C12H10Cl2CdN2O4 in P-1 by r²SCAN+D3(BJ) -> volume 11 Å³ per atom
Fe2Pt2PdMn2Ni in C2/m by r2SCAN -> volume 14 Å³ per atom
GaB2N2P in P3m1 by MN15 -> volume 10 Å³ per atom
HfRhGa in P-62m by PBEsol -> volume 16 Å³ per atom
Rh2Co8Ni in C2/m by r2SCAN -> volume 11 Å³ per atom
YScAu2Cd2 in P4/mmm, +3% (110) biaxial strain by r2SCAN -> volume 22 Å³ per atom
Mg2AgAlTe4 in I-42m, -1.5% (100) biaxial strain by PET-OMAD-S (machine-learned potential) -> volume 31 Å³ per atom
MgLaAgGa2 in I-4m2 by r2SCAN -> volume 22 Å³ per atom
Sr2SnH8 in C2/m, +1% (001) biaxial strain by HSE06 -> volume 15 Å³ per atom
Ca2WO4 in I4/mmm by PET-OMat-S (machine-learned potential) -> volume 14 Å³ per atom
AlVO4 in I4_1/amd by PBEsol -> volume 11 Å³ per atom
Cs2InBr5 in P4/mmm by r2SCAN -> volume 42 Å³ per atom
CdSnN2 in I-42d by PBEsol -> volume 15 Å³ per atom
La2GaAl2Sb in P-6m2 by r2SCAN -> volume 26 Å³ per atom
K2BaIrO4 in I-4m2, +1% (001) biaxial strain by r2SCAN -> volume 18 Å³ per atom
NiAu2Cu5 in Pmmm by SG4 -> volume 13 Å³ per atom
lakargiite (CaZrO3), at 12 GPa by MACE-MPA-0 (machine-learned potential) -> volume 12 Å³ per atom; vs measured: CaZrO3 (Pnma) at ambient pressure: volume = 12.87 Å³/atom (diffraction)
rock-salt ZnTe in Fm-3m by r2SCAN -> volume 23 Å³ per atom; vs measured: ZnTe (F-43m): volume = 28.22 Å³/atom (diffraction)
Cd2GeSe4 in I-42m by r2SCAN -> volume 29 Å³ per atom
La2AgPtGa4Al8 in I4/mmm by vdW-DF3-opt1 -> volume 19 Å³ per atom
MnRuBr6 in C2/m, -0.8% (010) biaxial strain by rev-vdW-DF2 -> volume 26 Å³ per atom
MgY2SiN4 in I-42m by SevenNet-0 (machine-learned potential) -> volume 15 Å³ per atom
Sr3CoPtO6 in R-3c by PBEsol -> volume 13 Å³ per atom
CdIn2SnAs3P in Cc by PET-OMAD-S (machine-learned potential) -> volume 27 Å³ per atom